Benchmark for Cs3NbSe4 (Pnma)

Volume
- calculated, r²SCAN+rVV10: 38.78 Å³/atom
- calculated, HSE06: 41.16 Å³/atom
- expt.: 39.27 Å³/atom (293 K, diffraction)